{"compound": "CrCo3", "space_group": "I4/mmm", "method": "MEAM (force field)", "bulk modulus B0 [GPa]": 194}
{"compound": "rhombohedral ZnTe", "space_group": "R3m, rhombohedral", "method": "r²SCAN", "elastic tensor component C13 [GPa]": 26.05, "elastic tensor component C33 [GPa]": 99.30, "elastic tensor component C44 [GPa]": 20.96, "Poisson's ratio νH in the Hill approximation": 0.284, "longitudinal wave velocity of the polycrystalline aggregate [km/s]": 3.844, "polycrystalline transverse sound velocity [km/s]": 2.109, "measured": "ZnTe (F-43m): Poisson's ratio = 0.3 (isotropic average of measured elastic constants), longitudinal speed of sound = 3.8 km/s (298 K)"}
{"compound": "triclinic ordered Hf0.5Ti0.5MoO5", "space_group": "P-1, triclinic", "system": "+0.8% [001] uniaxial strain", "method": "r2SCAN+rVV10", "E(ε) − E(0) [meV/atom]": 0.748, "longitudinal stress in uniaxial tension (+) or compression (−) [GPa]": 2.100}
{"compound": "PbFI", "system": "sheet, +2% uniaxial strain in its plane, at right angles to a shortest lattice vector", "method": "LDA", "VBM depth below vacuum [eV]": 6.67}
{"compound": "tetragonal SrMnZnSb", "space_group": "P4/nmm, tetragonal", "method": "PBEsol", "remark": "not the ground state", "volume per atom [Å3/atom]": 23.5}
{"compound": "triclinic C6H3I2NSe3", "space_group": "P-1, triclinic", "method": "HSE06+D3(BJ)", "computed direct band gap [eV]": 0.736}
{"compound": "Fr3RbBrCl3", "space_group": "Amm2", "system": "on the lattice of Fr3KBrCl3", "method": "HSE06", "average nearest-neighbor distance [angstrom]": 3.468, "mean Rb-site bond distance (CN = 6) [angstrom]": 3.443}
{"compound": "tetragonal HgGa6Al", "space_group": "P4/mmm, tetragonal", "system": "at 10 gigapascals", "method": "r²SCAN", "volume per atom [Å3/atom]": 16.3}